LaTiSb₂ (space group P4/nmm), (101) facet, 11.9 Å thick | DFT (r2SCAN) | density of states N(E) averaged over approximately EF ± 0.2 eV: 0.942 states/eV per atom
In₂CdGa₅Se₆S₂ (space group Cm), mid pair | r2SCAN+D4 | calculated width of the largest electronic gap close to EF: 0.774 eV | calculated energy separation between the highest filled and lowest empty states: 0.000 eV
MgSc₃N (space group P1), N-site O (site 2 of 2), substitution level 1/6 | DFT (PBEsol) | density of states N(E) averaged over approximately EF ± 0.4 eV: 0.963 states/eV per atom
K₂NiF₆ (potassium hexafluoronickelate(IV)) (space group Fm-3m) | DFT (PBEsol) | volume per atom: 14.6 Å³/atom
Mg₇Au (space group Fm-3m), Mg-site Cd (next to 12 Mg), substitution level 1/56 | vdW-DF-cx (remark: doubtful: it includes the strain energy of another functional's geometry) | substitution energy E_sub: -0.53 eV
Ag₈In₃ (space group C2/m), (100) facet, 13.5 Å thick | hybrid DFT (HSE06) | calculated band-gap energy: 0.00 eV
Au₂AgZn (space group P4/mmm), (110) facet, 8.3 Å thick | DFT (r2SCAN) | calculated band-gap energy: 0.00 eV
TiNb2Mo (space group Fm-3m), (110) surface, 11.3 Å film | r2SCAN+SOC (remark: doubtful) | density of states N(E) averaged over approximately EF ± 0.2 eV: 1.413 states/eV per atom
NaSrLaBr6 (space group P3), neutral Br vacancy (next to 8 Br, 2 La, 1 Na and 1 Sr), 27-atom cell, from the pure elements | PET-OMat-S (machine-learned potential) | defect formation enthalpy ΔHf: 2.80 eV
TlTe (thallium monotelluride) (space group C2/c), Tl-site Pb, substitution level 1/16 | DFT (r2SCAN) | substitution energy E_sub: -0.30 eV
ZrTi₅C₆ (space group P-3m1), Ti-site vanadium (site 1 of 3), 5% V-doped | DFT (PBEsol) | density of states N(E) averaged over approximately EF ± 0.4 eV: 0.186 states/eV per atom
AlSnS₂ (space group R-3m), (11-20) facet, 3.5 Å thick | BLYP | calculated band-gap energy: 0.00 eV
PtNi₂Ga (space group I-4m2) | MS-PBEl | density of states N(E) averaged over approximately EF ± 0.4 eV: 1.153 states/eV per atom
YGaAl₂ (space group P4/mmm), neutral Y interstitial, 32-atom supercell, elemental reference states | rev-vdW-DF2 (remark: doubtful: it includes the strain energy of another functional's geometry) | defect formation enthalpy ΔHf: 0.90 eV
Mg2IrAl3 (space group R-3m), Mn substituting for Ir, 1 in 8 | MACE-MPA-0 (machine-learned potential) | substitution energy E_sub: 1.65 eV
UAl₃ (uranium trialuminide) (space group Pm-3m) | HSEsol (remark: not the ground state) | calculated band-gap energy: 0.00 eV; vs lab value: band gap 0 eV (a metal, no gap)
Fe₂Pt₂Cu₃Ni₃ (space group Pm) | MACE-MPA-0 (machine-learned potential) | volume per atom: 12.8 Å³/atom
LaCuO₃ (space group Ama2), La-site Ba, substitution level 1/6 | DFT (r2SCAN) | net μ_spin per cell: 1 μB | largest on-site spin moment: 0.115 μB
LaAuZn2Ge (space group I4mm), Pt substituting for Au, 1 in 5 | DFT (PBEsol) | density of states N(E) averaged over approximately EF ± 0.4 eV: 0.397 states/eV per atom
Ca₂MnSe₃ (space group Cmcm) | DFT (r2SCAN) | unit cell dimension a: 4.081 Å | b: 13.39 Å | c-axis length: 11.35 Å
Cs₂CaI₂Cl₂ (space group I4/mmm) | PET-MAD-S 1.6 (machine-learned potential) (remark: doubtful: the cell and its end members may not have kept one structure) | ΔH_mix relative to Cs₂CaI₄ (I4/mmm) and Cs₂CaCl₄ (I4/mmm): 77.73 meV/atom
B20 PtAl (space group P213), Ru substituting for Al, 1 in 16 | hybrid DFT (HSE06) | density of states N(E) averaged over approximately EF ± 0.4 eV: 0.266 states/eV per atom
LaO3 (space group Cmcm) | rMS-RPBEl | density of states N(E) averaged over approximately EF ± 0.2 eV: 0.154 states/eV per atom
Al₅As₃Se₃ (space group Pm), neutral As interstitial, 33 atoms per supercell | mBJ | net μ_spin per cell: 1 μB | largest on-site spin moment: 0.317 μB